Task: estimate the DFT (LDA) result for Ga5P2As2Sb (#160).
Answer: mean atomic volume 23 Å³ per atom

Experiment gives Mg2V2O7 (P21/c) a volume of 11.74 Å³/atom (diffraction).
Q: What does N12 give for α-magnesium pyrovanadate?
A: The mean atomic volume is 12 Å³ per atom.

Q: What does SevenNet-0 (machine-learned potential) give for MnFe4Pt3 (Pm) (-2% biaxial strain in the (001) plane)?
A: The mean atomic volume is 13 Å³ per atom.

Q: What does MACE-MPA-0 (machine-learned potential) give for MgCu2-type PuAl2 (remark: not the ground state)?
A: The mean atomic volume is 20 Å³ per atom.

Task: estimate the DFT-HSE06 result for BeCd6Te7 (R3).
Answer: mean atomic volume 33 Å³ per atom

Q: What does DFT-HSE06 give for BaRhO6I (#149) (under 15 GPa pressure) (remark: doubtful: two programs disagree under PBEsol)?
A: The mean atomic volume is 13 Å³ per atom.

Q: What does DFT-r2SCAN give for AuPd4In (Cmmm)?
A: The mean atomic volume is 16 Å³ per atom.

Task: estimate the DFT-PBEsol result for RuPt4NiSi4 (#38) (under uniaxial strain of -0.5% in the [100] direction).
Answer: mean atomic volume 14 Å³ per atom

Task: estimate the DFT-HSE06 result for PuGe3 (#221) (remark: not the ground state).
Answer: mean atomic volume 19 Å³ per atom

Task: estimate the DFT-HSE06 result for Ca2SnGeO6 (#87).
Answer: mean atomic volume 11 Å³ per atom

Q: What does r²SCAN+rVV10 give for NbHfPt2Te8 (#12)?
A: The mean atomic volume is 28 Å³ per atom.

Task: estimate the DFT (LDA) result for HfTa2Zn3 (P4/mmm).
Answer: mean atomic volume 16 Å³ per atom